Computed values

Formula & Space group & Case & Method & Volume [Å³ per atom] & measured \\
\hline
tetragonal GeSnO$_{4}$ & P$\bar{4}$m2, no. 115 & - & PET-OMAD-S (machine-learned potential) & 10.7 & - \\
Ba2CoWO6 & Fm-3m, cubic & - & PBEsol & 12.9 & volume = 13.33 Å³/atom (diffraction) \\
monoclinic In$_{3}$AlP$_{4}$ & Cm, no. 8 & - & vdW-DF-cx & 24.7 & - \\
rhombohedral Al$_{2}$PAs & R3m, no. 160 & - & GFN1-xTB (tight binding) & 21.5 & - \\
Al2NP & P3m1 & - & vdW-DF & 15.8 & - \\
rhombohedral ScNbC$_{2}$ & R$\bar{3}$m, no. 166 & -1% biaxial strain in the (0001) plane & MACE-MPA-0 (machine-learned potential) & 11.8 & - \\
tetragonal LaCeNiO$_{4}$ & I4mm, no. 107 & +3% biaxial strain in the (001) plane & PBE & 13.6 & - \\
Co3Ir3MoTi & P-4m2 & ε_biax = -1% in the (001) plane & PET-MAD-S 1.6 (machine-learned potential) & 12.8 & - \\
rhombohedral Cr$_{4}$PbO$_{8}$ & R$\bar{3}$m, no. 166 & - & PBE+U & 13.9 & - \\
W2TiVO8 & Cmm2 & - & r2SCAN & 10.7 & - \\
fcc Ta & - & - & r2SCAN & 18.7 & Ta (P-421m): volume = 18.41 Å³/atom (diffraction) \\
B2 PtAl & - & - & PBEsol & 14.3 & - \\
tetragonal BaCaTiNbO$_{6}$ & P4mm, no. 99 & - & PBE & 13.0 & - \\
rhombohedral Ti$_{8}$C$_{5}$ & R$\bar{3}$m, no. 166 & -3.6% biaxial strain in the (0001) plane & PBE & 11.8 & - \\
rhombohedral ScAsSe$_{2}$Te & R3m, no. 160 & - & PBE+D3(BJ) & 24.0 & - \\
orthorhombic K$_{4}$Bi$_{3}$ & Cmcm, no. 63 & - & PET-OMat-S (machine-learned potential) & 44.2 & - \\
tetragonal Pb$_{2}$TiSnO$_{6}$ & P4/mmm, no. 123 & - & PBEsol+U & 12.9 & - \\
K3Sb & P63/mmc & at 4 GPa & PET-OMAD-S (machine-learned potential) & 33.7 & K3Sb (P63/mmc) at ambient pressure: volume = 42.02 Å³/atom (diffraction) \\
monoclinic HfV$_{2}$O$_{6}$ & C2, no. 5 & - & PBE & 20.6 & - \\
monoclinic CaMnO$_{2}$ & C2/m, no. 12 & -0.8% biaxial strain in the (001) plane & PET-OMat-S (machine-learned potential) & 12.5 & - \\
zinc blende GaN & F$\bar{4}$3m, no. 216 & +1.2% biaxial strain in the (001) plane & PBE+D3(BJ)-ATM & 11.7 & unstrained GaN (P63mc): volume = 11.52 Å³/atom (diffraction) \\
cubic PrB$_{6}$ & Pm$\bar{3}$m, no. 221 & - & r²SCAN+rVV10 & 10.0 & volume = 10.00 Å³/atom (diffraction) \\
hexagonal CdHg$_{2}$ & P6/mmm, no. 191 & - & PBEsol & 22.8 & - \\
cubic LaAlO3 & Pm-3m & - & PBE & 11.1 & volume = 11.08 Å³/atom (diffraction) \\